Compound	Symmetry	Case	Functional	Result	experimental value
AgCsSiTe3	C2/m, no. 12	-	r2SCAN+rVV10	density 4.78 g/cm³; cohesive energy 3.16 eV/atom	-
SnNiP2S6(10-14)	R3, no. 146	-	r2SCAN+rVV10	surface energy 0.21 J/m²	-
Hf2ZrO6	Pbcn	-	HSE06	energy of formation -3.60 eV per atom	-
magnesium iron tantalum oxide (Mg2FeTa2O8)	C2/c, no. 15	-	r2SCAN+U	energy of formation -2.93 eV per atom	-
LiZnSiO4H(001)	P21, no. 4	-	r2SCAN+D4	ionization potential 7.74 eV	-
lithium bismuth oxide (LiBi3O8)	P21/c, no. 14	-	HSE06	theoretical band gap 1.07 eV	-
zinc titanium tantalum oxide (Zn2Ti3Ta2O13)	P-1, no. 2	-	r²SCAN	bulk modulus 175 GPa	-
Mg4ZnSe5	R3m	-	r2SCAN+rVV10	density 3.66 g/cm³; energy above competing phases 30 meV/atom; cohesive energy 3.56 eV/atom	-
D024 Pt3Zr	-	-	r²SCAN	volume 16.3 Å³ per atom	Pt3Zr (Pm-3m): volume 15.88 Å³/atom (diffraction)
Ag2FeCrSe4	R3m	-	r²SCAN	largest atomic moment 3.63 μB; magnetisation 0.20 T; size of the spin polarisation at Fermi level 3 %; lead of parallel spins over the best other order -46 meV per magnetic atom	-
intermetallic BaCoGa6	P4/mmm, no. 123	-	GGA-PBEsol	shear modulus 38 GPa; Young's modulus 98 GPa	-
lithium lanthanum oxide (LiLa2O2)	I4/mmm, no. 139	-	r²SCAN	net moment 0.00 μB per atom	-
AgZnSeBr	Pca21	-	r2SCAN+rVV10	energy of formation -0.59 eV per atom	-
cesium hafnium telluride (CsHf3Te3)	P63/m, no. 176	(10-10) face	r2SCAN+rVV10	surface energy 0.23 J/m²	-
indium gallium oxide (InGa7O12)	P-1, no. 2	-	HSE06	energy of formation -1.91 eV per atom	-
cesium cadmium hafnium sulfide (Cs2CdHfS4)	Fddd, no. 70	-	HSE06	theoretical band gap 3.73 eV	-